DFT results

Cs2Bi2USe6 (C2/m) was studied in r2SCAN+rVV10 shifted to the HSE06 gap, where its static refractive index n(0) equals 2.46, its high-frequency dielectric constant equals 6.06, its real refractive index (589 nm) equals 2.62, its long-wavelength refractive-index anisotropy equals 0.239, its birefringence at 589 nm equals 0.313 and its E_onset (direct absorption, α = 1/μm) equals 3.06 eV.
As measured, RbPbI3 (Pnma) has an electronic permittivity of 4.82 (film, refractive index from interference). delta-RbPbI3 was studied in r2SCAN shifted to the HSE06 gap+SOC, where its static refractive index n(0) equals 2.28, its high-frequency dielectric constant equals 5.19, its real refractive index (589 nm) equals 2.52, its long-wavelength refractive-index anisotropy equals 0.085, its birefringence at 589 nm equals 0.129 and its E_onset (direct absorption, α = 1/μm) equals 2.50 eV.
CuCrZrS4 (Imma) was studied in r2SCAN shifted to the HSE06 gap, where its static refractive index n(0) equals 3.27, its high-frequency dielectric constant equals 10.7, its real refractive index (589 nm) equals 3.76, its long-wavelength refractive-index anisotropy equals 0.175, its birefringence at 589 nm equals 0.631 and its E_onset (direct absorption, α = 1/μm) equals 0.92 eV.
Within r2SCAN+rVV10 shifted to the HSE06 gap, C5H13NO7 (P21) is found to have a static refractive index n(0) of 1.55, a high-frequency dielectric constant of 2.41, a real refractive index (589 nm) of 1.56, a long-wavelength refractive-index anisotropy of 0.018, a birefringence at 589 nm of 0.018 and a constringence of 68.
LiTl2AgSe2 (Ibam) was studied in r2SCAN+rVV10 shifted to the HSE06 gap, where its static refractive index n(0) equals 3.14, its high-frequency dielectric constant equals 9.83, its real refractive index (589 nm) equals 4.24, its long-wavelength refractive-index anisotropy equals 0.184, its birefringence at 589 nm equals 0.373 and its E_onset (direct absorption, α = 1/μm) equals 1.92 eV.
BaSr(SO4)2 (P-3m1) was studied in r2SCAN shifted to the HSE06 gap, where its static refractive index n(0) equals 1.55, its high-frequency dielectric constant equals 2.41, its real refractive index (589 nm) equals 1.56, its long-wavelength refractive-index anisotropy equals 0.020, its birefringence at 589 nm equals 0.021 and its constringence equals 77.
Within r2SCAN+rVV10 shifted to the HSE06 gap, Cs2HgBr4 (P21/c) is found to have a static refractive index n(0) of 1.81, a high-frequency dielectric constant of 3.27, a real refractive index (589 nm) of 1.86, a long-wavelength refractive-index anisotropy of 0.037, a birefringence at 589 nm of 0.039 and a constringence of 19.
Within r2SCAN+U shifted to the HSE06 gap, NaV(HPO4)2 (C2/c) is found to have a static refractive index n(0) of 1.61, a high-frequency dielectric constant of 2.59, a real refractive index (589 nm) of 1.63, a long-wavelength refractive-index anisotropy of 0.030, a birefringence at 589 nm of 0.032 and a constringence of 53.
Within r2SCAN shifted to the HSE06 gap, RbSrInO3 (Cmcm) is found to have a static refractive index n(0) of 1.79, a high-frequency dielectric constant of 3.21, a real refractive index (589 nm) of 1.83, a long-wavelength refractive-index anisotropy of 0.021, a birefringence at 589 nm of 0.022 and a constringence of 27.
ordered HfI1.5Br1.5 (P-62m) was studied in r2SCAN+rVV10 shifted to the HSE06 gap, where its static refractive index n(0) equals 2.95, its high-frequency dielectric constant equals 8.71, its long-wavelength refractive-index anisotropy equals 1.910, its birefringence at 589 nm equals 1.550, its E_onset (direct absorption, α = 1/μm) equals 1.05 eV and its computed excess of the optical onset over the energy gap equals 0.44 eV.
BaCl2F8 (I-4) was studied in r2SCAN shifted to the HSE06 gap, where its static refractive index n(0) equals 1.70, its high-frequency dielectric constant equals 2.88, its real refractive index (589 nm) equals 1.73, its long-wavelength refractive-index anisotropy equals 0.212, its birefringence at 589 nm equals 0.228 and its constringence equals 33.
Within r2SCAN+U shifted to the HSE06 gap, layered Li2MnO3 (C2/m) is found to have a static refractive index n(0) of 2.19, a high-frequency dielectric constant of 4.81, a real refractive index (589 nm) of 2.28, a long-wavelength refractive-index anisotropy of 0.148, a birefringence at 589 nm of 0.172 and a constringence of 18.
Within r2SCAN+rVV10 shifted to the HSE06 gap, Pb2RuO5 (I4mm) is found to have a static refractive index n(0) of 2.32, a high-frequency dielectric constant of 5.36, a real refractive index (589 nm) of 2.62, a long-wavelength refractive-index anisotropy of 0.091, a birefringence at 589 nm of 0.158 and an E_onset (direct absorption, α = 1/μm) of 2.20 eV.
RbBi2Br7 (P-1) was studied in r2SCAN shifted to the HSE06 gap+SOC, where its static refractive index n(0) equals 2.20, its high-frequency dielectric constant equals 4.83, its real refractive index (589 nm) equals 2.40, its long-wavelength refractive-index anisotropy equals 0.042, its birefringence at 589 nm equals 0.056 and its constringence equals 6.1.
CsDyMnCl6 (P312) was studied in r2SCAN+U+rVV10 shifted to the HSE06 gap, where its static refractive index n(0) equals 1.65, its high-frequency dielectric constant equals 2.71, its real refractive index (589 nm) equals 1.67, its long-wavelength refractive-index anisotropy equals 0.006, its birefringence at 589 nm equals 0.007 and its constringence equals 42.
La2PuTaN5 (Cmc21) was studied in r2SCAN shifted to the HSE06 gap, where its static refractive index n(0) equals 2.90, its high-frequency dielectric constant equals 8.41, its real refractive index (589 nm) equals 3.22, its long-wavelength refractive-index anisotropy equals 0.258, its birefringence at 589 nm equals 0.518 and its E_onset (direct absorption, α = 1/μm) equals 1.75 eV.